Au2Ho in I4/mmm, tetragonal was studied in PBE0, where its atomic volume equals 21 Å3/atom. When Au2Ho (I4/mmm) is measured, the volume is 20.15 Å³/atom (diffraction). Within r²SCAN+rVV10, InI (indium monoiodide) in Cmcm, orthorhombic is found to have a calculated band gap of 1.2 eV. NaCl (table salt) was studied in DFT-HSE06, where its atomic volume equals 23 Å3/atom. As measured, it has a volume of 22.19 Å³/atom (diffraction). Within HSEsol, zincochromite (zinc chromite) (remark: without LO-TO splitting) is found to have a highest-frequency Γ mode without LO–TO splitting of 715 1/cm. In the lab, it shows a highest zone-centre phonon of 688 cm⁻¹ (cubic spinel, single crystal, 300 K, Raman scattering). Within DFT-HSE06, Ba3Er2P4S16 in Pbcn (remark: 4f levels left out) is found to have a calculated band gap of 3.5 eV. chalcopyrite copper iron disulfide was studied in OFR2 (remark: in its own antiferromagnetic order), where its net magnetic moment μ equals 0.0 μ_B/atom. rhombohedral titanium(III) fluoride was studied in OFR2, where its calculated band gap equals 0.1 eV. AlMnCu2 Heusler alloy was studied in DFT-PBEsol, where its cell length a equals 5.842 angstrom. In the lab, it shows a = 5.98 Å (cF16). Nb3Se5Cl7 in P21/m, monoclinic was studied in DFT-HSE06 (remark: it relaxed far from the starting structure), where its formation enthalpy equals -1.1 eV per atom. Within optB86b-vdW, B20 MnSi in P213 is found to have an atomic volume of 11 Å3/atom. Measurements on it find a volume of 11.82 Å³/atom (diffraction). Within PBE0, ceria (CeO2) in Fm-3m is found to have a static k value of 28. Experimentally, CeO2 (Fm-3m) has a static permittivity of 22 (ceramic). W in Im-3m was studied in r²SCAN+D3, where its atomic volume equals 16 Å3/atom. Experiment gives W (Im-3m) a volume of 15.85 Å³/atom (298 K, diffraction). MnKCs2F6 in Fm-3m, cubic was studied in DFT-HSE06, where its formation enthalpy equals -2.9 eV per atom. Within vdW-DF2, ZnTe in F-43m is found to have an aggregate shear modulus of 18.8 GPa, an aggregate Young's modulus of 47.7 GPa, a ν (polycrystalline) of 0.271, an elastic stiffness coefficient c11 of 51.2 GPa, an elastic stiffness coefficient c12 of 26.5 GPa and an elastic stiffness coefficient c13 of 26.5 GPa. Measurements on it find a shear modulus of 23.4 GPa, a Young's modulus of 61 GPa (literature aggregate value), a Poisson's ratio of 0.31, a C11 of 71.1 GPa (B3, single crystal, 295 K) and a C12 of 40.8 GPa (zincblende, 298 K). Within HSEsol, NaI (sodium iodide) in Fm-3m, cubic is found to have a cell length a of 6.403 angstrom. As measured, it has a = 6.475 Å (rock salt). Si (elemental silicon) was studied in DFT-PBEsol, where its vL equals 8.69 km s⁻¹, its shear wave velocity equals 5.14 km s⁻¹ and its θD equals 621 K. Measurements on it find a longitudinal speed of sound of 8430 m/s, a transverse speed of sound of 5.3 km/s (cubic) and a Debye temperature of 630 K (approximate value).